Computed values

Ni2Fe3 (I4/mmm)
functional: HSE06
magnetic moment: 2.13 Bohr magnetons per atom
observed: Fe0.6Ni0.4 (alloy, Fm-3m): saturation moment per atom 1.82 μB

MnO (P63mc), at the lattice parameters of CdO
functional: LDA
magnetic moment: 2.50 Bohr magnetons per atom

MnZnGe (P4/nmm)
functional: HSE06
remark: not the ground state
magnetic moment: 1.28 Bohr magnetons per atom

MnCa2O3 (Immm)
functional: r²SCAN+rVV10
magnetic moment: 0.57 Bohr magnetons per atom

Pt2VS6 (C2/m)
functional: r²SCAN+D3(BJ)
remark: doubtful: the run may have ended in a false, metastable or unconverged electronic or spin state
magnetic moment: 0.11 Bohr magnetons per atom

τ-AlMn (P4/mmm), +0.5% axial strain in the [100] direction
functional: HSE06
magnetic moment: 1.84 Bohr magnetons per atom

Zn3FeZr2 (R-3m)
functional: r2SCAN
magnetic moment: 0.00 Bohr magnetons per atom

Cu3AgNi (R3m)
functional: HSE06
magnetic moment: 0.21 Bohr magnetons per atom

Ba3FeBi2O9 (P-3m1), +6.75% shear strain between [11-20] and [1-100]
functional: MGGAC
magnetic moment: 0.30 Bohr magnetons per atom

Pb2VI6 (C2/m)
functional: N12
magnetic moment: 0.33 Bohr magnetons per atom

Ni5Mg (Cmmm)
functional: LDA
magnetic moment: 0.31 Bohr magnetons per atom

Pd2CoFe3 (P4/mmm)
functional: PBEsol
magnetic moment: 1.81 Bohr magnetons per atom

Ni2GeO4 (Fd-3m), -2% biaxial strain in the (001) plane
functional: PBEsol0
magnetic moment: 0.57 Bohr magnetons per atom

Bi2CoO6 (P-31m)
functional: PBEsol
remark: doubtful: two programs disagree under PBEsol
magnetic moment: 0.31 Bohr magnetons per atom

TaMoVO6 (P42nm)
functional: PBEsol
remark: not the ground state
magnetic moment: 0.44 Bohr magnetons per atom

Ag2MnZrSe4 (Fmm2)
functional: optPBE-vdW
magnetic moment: 0.00 Bohr magnetons per atom

VO2(R), under 2.5 GPa pressure
functional: r2SCAN
magnetic moment: 0.33 Bohr magnetons per atom

D019 GaFe3, (10-10) in-plane biaxial strain of +0.8%
functional: optB86b-vdW
magnetic moment: 1.60 Bohr magnetons per atom

Sr2MnCdO2Se2 (Cm), on the lattice of Sr2MnZnO2Se2
functional: HSEsol
magnetic moment: 0.00 Bohr magnetons per atom

Al2FeMn (P4/mmm), (100) in-plane biaxial strain of +2%
functional: MN12-SX
magnetic moment: 0.69 Bohr magnetons per atom
observed: unstrained Al2FeMn (alloy, Pm-3m): saturation moment per atom 0.4725 μB (5 K, vibrating sample magnetometry)

CoMn2Ge (F-43m)
functional: r²SCAN+rVV10
remark: doubtful: the run may have ended in a false, metastable or unconverged electronic or spin state
magnetic moment: 2.20 Bohr magnetons per atom
observed: saturation moment per atom 0.7475 μB (polycrystal, 5 K, SQUID)

MnBa2O3 (Immm), at the lattice parameters of Sr2MnO3
functional: PBEsol+U
magnetic moment: 0.60 Bohr magnetons per atom

MoN2F4 (P-1), at 4 GPa
functional: vdW-DF2
magnetic moment: 0.29 Bohr magnetons per atom

TbNaO2 (I41/amd), (001) in-plane biaxial strain of -0.5%
functional: r2SCAN
magnetic moment: 1.50 Bohr magnetons per atom

AlGa2Fe3 (P4/mmm)
functional: PBEsol
magnetic moment: 0.34 Bohr magnetons per atom

NiRhAg4 (I422)
functional: HSE06
magnetic moment: 0.23 Bohr magnetons per atom

GaInMnTe4 (I-4), at the lattice parameters of MgInGaTe4
functional: r2SCAN
magnetic moment: 0.71 Bohr magnetons per atom

NiPt2Fe (P4/mmm), -2.25% [001] uniaxial strain, lateral dimensions fixed
functional: r²SCAN+rVV10
magnetic moment: 1.28 Bohr magnetons per atom

Ru3Fe3NbTa2Ti3 (Cmm2)
functional: PBEsol
magnetic moment: 0.18 Bohr magnetons per atom

Fe3Al (Fm-3m), +2.4% biaxial strain in the (111) plane
functional: HSE06
magnetic moment: 2.07 Bohr magnetons per atom
observed: unstrained Fe3Al (Fm-3m): saturation moment per atom 1.3 μB

NiCo2FeN (P4/mmm), at the lattice parameters of FeCo2PdN
functional: r2SCAN
magnetic moment: 1.38 Bohr magnetons per atom

L12-ordered Pt3Cr
functional: LDA
magnetic moment: 0.65 Bohr magnetons per atom
observed: saturation moment per atom 0.545 μB (Cu3Au type, 0 K, ordered state)